| Compound | Symmetry | Case | observed | Theory | Remark | Result |
|---|---|---|---|---|---|---|
| Co3NiSn2 | Amm2 | - | - | TPSS | - | mean density of states in a window of roughly ±0.2 eV centred on E_F 1.071 states/eV per atom; spin polarization near the Fermi level -52.45 %; largest single-site spin moment (m_max) 1.071 μ_B |
| NaCl-type molybdenum mononitride | - | - | MoN (P63mc): volume 10.01 Å³/atom (diffraction) | SevenNet-0 (machine-learned potential) | - | average volume per atom 10 Å³/atom |
| CdZnSnO4 | Imma | +0.8% biaxial strain in the (010) plane | - | PBEsol | - | average volume per atom 13 Å³/atom |
| Na₂LuAgI₆ | Fm3̄m | - | - | PBE+D3 | - | electron band mass 0.38 mₑ |
| elpasolite Cs₂KInF₆ | - | under +1.5% shear between [110] and [001] | - | PBE | - | ⟨d_NN⟩ 2.405 Å; smallest first-neighbour distance of cesium 3.319 Å; distance from Cs to its farthest first-shell neighbor 3.376 Å |
| Bi₃Se₄Br | C2/m | uniaxial strain ε = +0.8% along [010] | - | PBEsol | - | unit-cell parameter a 20.37 Å; unit cell dimension b 4.090 Å; lattice constant c 11.94 Å; mass per unit volume 7.547 g cm⁻³; ⟨d_NN⟩ 2.812 Å; smallest first-neighbour distance of selenium 2.722 Å |
| Sr₂HfSnO₆ | I4/m | - | - | PBEsol | - | average volume per atom 13 Å³/atom |
| FePt₂Ni | P4/mmm | - | - | SevenNet-l3i5 (machine-learned potential) | - | average volume per atom 13 Å³/atom |
| B4Sb2AsP | P-42m | - | - | LDA | - | electron band mass 0.32 mₑ |
| Au₂CuInSn₄ | Pmn2₁ | under 0.5 GPa pressure | - | r2SCAN | - | mean density of states in a window of roughly ±0.4 eV centred on E_F 0.376 states/eV per atom |
| InGaTe₂ | I222 | +2% (010) biaxial strain, out-of-plane dimension fixed | - | MACE-MPA-0 (machine-learned potential) | - | strain energy per atom 4.697 meV atom⁻¹; half-trace of the in-plane stress tensor (compression negative) 1.155 GPa |
| Sr2RuSnO6 | I4/m | - | - | r2SCAN | doubtful: it includes the strain energy of another functional's geometry | E_form -2.3 eV atom⁻¹ |
| CsAgO | I4/mmm | -2% biaxial strain in the (001) plane | - | PBE | without LO-TO splitting | maximum zone-center phonon frequency (no LO-TO splitting) 475 1/cm |
| BiSbO₂Se₂ | Cmmm | - | - | r2SCAN | doubtful: it includes the strain energy of another functional's geometry | E_form -0.5 eV atom⁻¹ |
| RhPtAl₂ | P4/mmm | (001) biaxial strain, ε = -1.5% | - | r2SCAN | - | mean density of states in a window of roughly ±0.2 eV centred on E_F 0.474 states/eV per atom; mean Fermi velocity ⟨v_F⟩ 5.101 10⁵ m/s; strain energy per atom 7.240 meV atom⁻¹; half-trace of the in-plane stress tensor (compression negative) -4.918 GPa |
| beta-cesium lead triiodide | - | (001) biaxial strain, ε = +2% | - | PBE0@PBE | - | calculated band gap E_g 2.9 eV |